Calculated properties

Experimentally, GaN (P63mc) has a volume of 11.52 Å³/atom (diffraction). zinc-blende GaN [#216] was studied in DFT (PBE), where its atomic volume equals 11.8 Å^3/atom.

Within rev-vdW-DF2, GePbCSn [#160] is found to have an atomic volume of 24.2 Å^3/atom.

Zr2SrBaO6 [#225] was studied in PW91, where its atomic volume equals 14.8 Å^3/atom.

Ta2LiKO6 [#160] was studied in SevenNet-0 (machine-learned potential), where its atomic volume equals 16.4 Å^3/atom.